| crystal | symmetry | system | measured | functional | remark | result |
|---|---|---|---|---|---|---|
| Ni$_{3}$FeV$_{2}$ | P4/mmm | using the Mn$_{2}$FeNi$_{3}$ cell parameters | - | PBEsol+DMFT | - | largest long-lived d-shell local moment in the paramagnetic state 1.925 μ_B; largest instantaneous d-electron local moment 2.425 μ_B |
| IrTeF | P3m1 | - | - | rev-vdW-DF2 | - | hole effective mass (harmonic mean over directions) 0.328 m_0; Voigt–Reuss–Hill shear modulus 26.81 GPa; VRH-averaged elastic modulus E 70.01 GPa; stiffness matrix element C11 153.0 GPa; stiffness matrix element C12 61.70 GPa |
| InNi$_{2}$Ti$_{2}$ | P4/mbm | - | - | DFT (PBEsol) | - | calculated E$_{g}$ 0.0 eV |
| caesium tellurate (Cs$_{2}$TeO$_{4}$) | I4/mmm | - | - | SevenNet-0 (machine-learned potential) | doubtful: it relaxed to a cell whose proportions differ from the given one's by over 8% | enthalpy of formation -1.3 eV atom⁻¹ |
| Ag$_{4}$Au | I4/m | - | - | DFT (PBEsol) | - | enthalpy of formation 0.0 eV atom⁻¹ |
| Al$_{4}$Ga$_{3}$InAs$_{8}$ | C2 | under 3 GPa | - | r2SCAN meta-GGA | - | electron effective mass m* 0.18 m_0 |
| MnMoWV | P4/nmm | - | - | RPA@r2SCAN | - | energy relative to the ordered F$\bar{4}$3m structure -12.92 meV per atom |
| VPtHfS$_{6}$ | P$\bar{3}$1c | - | - | PBEsol+DMFT | - | largest long-lived d-shell local moment in the paramagnetic state 1.137 μ_B; largest instantaneous d-electron local moment 1.952 μ_B; quasiparticle mass enhancement factor m*/m$_{b}$ 2.066 |
| ScInPo2 | P-3m1 | - | - | SG4 | - | bulk modulus B$_{0}$ 36 GPa |
| spinel Ti$_{2}$MgO$_{4}$ | - | +2.4% axial strain in the [111] direction | - | r2SCAN meta-GGA | - | volume 11 Å³/atom |
| LiNi$_{2}$Mn | Fm$\bar{3}$m | using the MnPd$_{2}$Li cell parameters | - | WC | - | net magnetic moment μ 1.1 Bohr magnetons per atom |
| Hg$_{5}$CdS$_{2}$Te$_{4}$ | P3m1 | - | - | DFT (PBEsol) | - | volume 31 Å³/atom |
| Sn$_{5}$PbSe$_{6}$ | C2/m | - | - | PET-OMAD-S (machine-learned potential) | - | volume 27 Å³/atom |
| Ru7Ge3Si | P-6m2 | - | - | DFT (PBEsol) | - | enthalpy of formation 0.0 eV atom⁻¹ |
| CuEuSF | P4/nmm | - | volume 16.85 Å³/atom (diffraction) | DFT (PBEsol) | - | volume 16 Å³/atom |
| RhIrMnV | Pmmm | (001) biaxial strain, ε = +4.5% | - | r2SCAN meta-GGA | doubtful | volume 14 Å³/atom |
| Cs2UO2Br4 | C2/m | - | - | PBEsol+U | - | mean high-frequency relative permittivity 3.160; mean long-wavelength refractive index 1.778 |
| SrSn2 | C2/m | - | - | DFT (PBEsol) | - | DOS near E$_{F}$ (about ±0.4 eV) 0.161 states/eV per atom; highest Gamma-point phonon wavenumber of the calculated cell 161.4 cm-1 |
| InMg$_{2}$SbO$_{6}$ | R3 | - | - | RS-DDH | - | calculated E$_{g}$ 4.7 eV |
| InGeBi | Cm | - | - | OFR2 | - | DOS near E$_{F}$ (about ±0.2 eV) 0.428 states/eV per atom |
| ScNiCr2O6 | R3 | - | - | LAK | not the ground state | DOS near E$_{F}$ (about ±0.2 eV) 0.484 states/eV per atom; spin polarization P close to the Fermi level 100 %; largest atomic spin magnetic moment 2.719 μ_B |
| WUB$_{4}$ | Cmmm | - | - | DFT (PBEsol) | - | crystal density 12.57 g/cc; average nearest-neighbour interatomic distance 1.982 Å; lattice parameter a 7.316 Å; unit cell dimension b 9.327 Å; c lattice constant 3.603 Å; average of the 10 shortest interatomic distances from the W site 2.369 Å |
| Nb$_{2}$Ta$_{2}$C$_{5}$ | Cm | - | - | r2SCAN meta-GGA | - | DOS near E$_{F}$ (about ±0.2 eV) 0.360 states/eV per atom |
| TaW6Ru | P4/mmm | - | - | rev-vdW-DF2 | - | DOS near E$_{F}$ (about ±0.2 eV) 0.709 states/eV per atom |